Al4NiRhRu2 (space group R-3m), neutral Ru-on-Rh antisite (Ru_Rh), 32-atom supercell by WC (remark: doubtful: the average over energy may be far from the value at the Fermi level itself, and can even change the other way) → DOS within ~0.4 eV of EF 0.251 states/eV per atom
Al2AgTi (space group P4/mmm), neutral vacant Al site (Va_Al), supercell size: 32 atoms, reference: pure elements by r2SCAN → energy of formation 1.75 eV
MgSiO3 (space group C2/m), (100) surface, 10.3 Å film by PBEsol → mean nearest-neighbour (NN) spacing 1.774 Å, film thickness t from the outermost nuclear positions 9.231 Å, shortest interatomic distance 1.625 Å
ordered BiSbSe1.5Te1.5 (space group Cm), free-standing 2D crystal, 2-layer-thick film by r2SCAN+rVV10 (remark: doubtful) → electron affinity χ 5.17 eV
Al2ScLaO6(100) slab (space group Imm2), film 10.6 angstroms in thickness by LDA (remark: doubtful: the cells may differ in a second way, such as a distortion that only some of them made, so their differences needn't come from the stated change) → ionization energy 5.90 eV
ε-TiO(10-10) slab, film 7.3 angstroms in thickness by LDA → DOS within ~0.2 eV of EF 0.757 states/eV per atom
Al5In3P4As2Sb2 (space group Cm) by PET-OMAD-S (machine-learned potential) → bulk modulus 63 GPa
GaTiSb(100) slab (space group Fdd2), film 6.7 angstroms in thickness by PBE → surface energy 1.14 J/m2
TaSTe (space group R3m), free-standing 2D crystal, 4-layer-thick film by r2SCAN+D3(BJ) → mean nearest-neighbour (NN) spacing 2.577 Å, thickness d from the bottommost to the topmost atom 23.08 Å, avg. interlayer spacing 6.579 Å
WHfO4(010) slab (space group Cmmm), film 6.9 angstroms in thickness by PBEsol → mean nearest-neighbour (NN) spacing 1.971 Å, film thickness t from the outermost nuclear positions 6.339 Å, shortest interatomic distance 1.907 Å
ordered Li2S0.5Se0.5 (space group R-3m), As on the S site (As_S), doped with 25% arsenic by PBE → net magnetic moment of the simulation cell (spin only) 1 μB, largest atomic spin magnetic moment 0.244 μB
ordered Cd0.6Zn0.4S0.4Se0.6(010) slab (space group Cm), film 4.2 angstroms in thickness by PBE → ionization energy 5.87 eV
Si2CO6 (space group C2), Al on the C site (Al_C), site fraction 1/4 by PBE (remark: doubtful: the run may have ended in a false, metastable or unconverged electronic or spin state) → net magnetic moment of the simulation cell (spin only) 0.000 μB, largest atomic spin magnetic moment 0.000 μB
ordered CuHg0.5Zn0.5(110) slab (space group Pmmm), film 8.6 angstroms in thickness by PBEsol → DOS within ~0.2 eV of EF 0.344 states/eV per atom
CoCrSi2 (space group P21) by PBE → DOS within ~0.2 eV of EF 0.734 states/eV per atom, degree of spin polarisation around EF -16.42 %, largest atomic spin magnetic moment 0.443 μB
Bi2In2Ni3(001) slab (space group C2/m), film 10.2 angstroms in thickness by PBEsol → DOS within ~0.2 eV of EF 0.499 states/eV per atom
AuAgLi2O2 (space group Fmmm), neutral vacant Au site (Va_Au), supercell size: 36 atoms, reference: pure elements by PET-MAD-S 1.6 (machine-learned potential) → energy of formation 0.75 eV
Si3CGe2 (space group I-4m2) by PBEsol → atomic volume 17.6 Å³/atom
ZnPS3 (space group C2/m), sheet, 1 layer by rev-vdW-DF2 → calculated minimum direct band gap 2.533 eV
Hf2S2SeTe (space group P3m1), neutral Hf vacancy (6-fold site), 24-atom cell by rVV10 (remark: doubtful: the cell, or its vacuum, may be too small for this result) → average outward displacement of the defect's nearest neighbors 0.205 Å, maximum atomic displacement in the host lattice 1.046 Å
Mo2Ti(010) slab (space group Fmmm), film 11.4 angstroms in thickness by PBEsol → DOS within ~0.2 eV of EF 1.087 states/eV per atom
TaScO4(100) slab (space group Cmmm), film 10.0 angstroms in thickness by r2SCAN → electron affinity χ 5.97 eV
M'-YTaO4 (space group P2/c) by SevenNet-0+D3(BJ) (machine-learned potential) → atomic volume 12.4 Å³/atom; vs measured: volume = 12.22 Å³/atom (diffraction)
BaAsBr(010) slab (space group Cc), film 9.8 angstroms in thickness by PBEsol (remark: doubtful: the cells may differ in a second way, such as a distortion that only some of them made, so their differences needn't come from the stated change) → calculated minimum direct band gap 0.276 eV